First-principles data

| crystal | space group | case | theory | remark | result | expt. |
|---|---|---|---|---|---|---|
| La2FeTiO6 | Fm-3m | - | MACE-MPA-0 (machine-learned potential) | - | frequency of the lowest Γ-point optical mode (negative values denote imaginary frequencies) -235.8 cm^-1 | - |
| Li2TaAsO6 | R-3 | - | MACE-MPA-0 (machine-learned potential) | - | V/N 10.0 A^3/atom | - |
| ordered W0.5Mo0.5Pt | Pm | +4.5% uniaxial strain along [001] | DFT-PBEsol | - | V/N 15.3 A^3/atom | - |
| CoPt3Si8 | Cmmm | - | MACE-MPA-0 (machine-learned potential) | - | shear modulus (VRH average) 30.69 GPa; Young's modulus (Voigt–Reuss–Hill average) 86.24 GPa | - |
| GeSiO4 | Cc | +1.6% biaxial strain in the (001) plane | DFT-PBE | doubtful | average nearest-neighbor distance 1.663 Å; min. O–1NN distance 1.637 Å; maximum first-shell bond length around oxygen 1.773 Å | - |
| Tl12NFBr8 | P4/m | - | SevenNet-l3i5 (machine-learned potential) | - | frequency of the lowest Γ-point optical mode (negative values denote imaginary frequencies) -36.71 cm^-1 | - |
| CSi9 | I-4 | - | GFN1-xTB (tight binding) | - | isotropic aggregate VS 4.891 km/s; elastic Debye temperature θD 604.9 K | - |
| Fe5CoPtNi | P4/mmm | +0.8% uniaxial strain along [010] | DFT-PBEsol | - | V/N 11.7 A^3/atom | - |
| B5P3As2 | R3m | - | MACE-MPA-0 (machine-learned potential) | - | frequency of the lowest Γ-point optical mode (negative values denote imaginary frequencies) 100.1 cm^-1 | - |
| GeSiCSn | Pmm2 | - | DFT-PBE | - | near-Fermi-level density of states (DOS, window half-width ≈ 0.2 eV) 0.287 states/eV per atom; ⟨vF⟩ 8.115 10⁵ m/s | - |
| cubic perovskite PbSnO3 | - | - | DFT-r2SCAN | - | density ρ 9.171 g cm⁻³; average nearest-neighbor distance 2.207 Å; unit-cell parameter a 4.076 Å; mean distance d_avg of the 12 nearest atoms from the Pb site 2.882 Å | PbSnO3 (phase not stated): density = 8.1 g/cm³ |
| Ta3WSe8 | Cmmm | - | DFT-r2SCAN | - | near-Fermi-level density of states (DOS, window half-width ≈ 0.4 eV) 0.558 states/eV per atom | - |
| spinel CoRh2O4 | - | -2% biaxial strain in the (001) plane | DFT-r2SCAN | - | maximum site-projected spin moment 2.546 μB; mean in-plane normal stress in the tension-positive convention -5.158 GPa | CoRh2O4 (Fd-3m): ordered moment = 3.11 μB (for Co, at 4 K, by neutron diffraction, on a powder) |
| zincite (ZnO) | - | +0.5% uniaxial strain along [11-20] | DFT-PBE | - | V/N 12.4 A^3/atom | unstrained ZnO (P63mc): volume = 11.80 Å³/atom (diffraction) |
| B1 LaN | - | - | DFT-PBE | - | shear modulus (VRH average) 67.53 GPa; Young's modulus (Voigt–Reuss–Hill average) 171.2 GPa; C11 205.5 GPa; C12 81.54 GPa; C44 71.51 GPa; Poisson's ratio (Hill) 0.268 | - |
| C14 ZrMn2 | P63/mmc | - | DFT-PBEsol | - | near-Fermi-level density of states (DOS, window half-width ≈ 0.4 eV) 1.316 states/eV per atom | - |
| In4GaAl2P7 | R3m | - | DFT-PBE | - | unit-cell parameter a 4.074 Å; lattice constant c 70.04 Å; density ρ 3.958 g cm⁻³; average nearest-neighbor distance 2.457 Å; min. P–1NN distance 2.370 Å; maximum first-shell bond length around phosphorus 2.584 Å | - |
| ordered BaZr0.5Ti0.5O3 | Fm-3m | - | DFT-PBEsol | doubtful: it includes the strain energy of another functional's geometry | total-energy difference E − E_P4/mmm -12.00 meV per atom | - |
| ordered W0.5Mo0.5Se2 | P-6m2 | - | rVV10 | - | V/N 21.4 A^3/atom | - |
| ordered CdS0.25Se0.25Te0.5 | P3m1 | +2% uniaxial strain along [0001] | DFT-PBEsol | - | E(ε) − E(0) 1.918 meV per atom; uniaxial stress (tension positive) 1.075 GPa | - |
| Sb2STe2 | R3m | at 3 GPa | GW (G0W0 from PBE) | doubtful: the step to a band edge, which was taken from another method's bands, may not hold here | calculated band gap 0.25 eV | - |
| PbSiC2 | P3m1 | - | MACE-MPA-0 (machine-learned potential) | - | shear modulus (VRH average) 51.80 GPa; Young's modulus (Voigt–Reuss–Hill average) 140.2 GPa; C11 218.9 GPa; C12 90.36 GPa; C13 132.0 GPa; C33 339.9 GPa | - |
| Mg5HgSTe2Se3 | Cm | +2.4% biaxial strain in the (100) plane, other dimensions held | PET-MAD-S 1.6 (machine-learned potential) | - | E(ε) − E(0) 9.596 meV per atom; mean in-plane normal stress in the tension-positive convention 2.139 GPa | - |
| BiVS4 | P-6m2 | - | DFT-PBEsol | - | near-Fermi-level density of states (DOS, window half-width ≈ 0.2 eV) 0.716 states/eV per atom; spin polarization ratio near the Fermi energy -27.15 %; maximum site-projected spin moment 0.694 μB | - |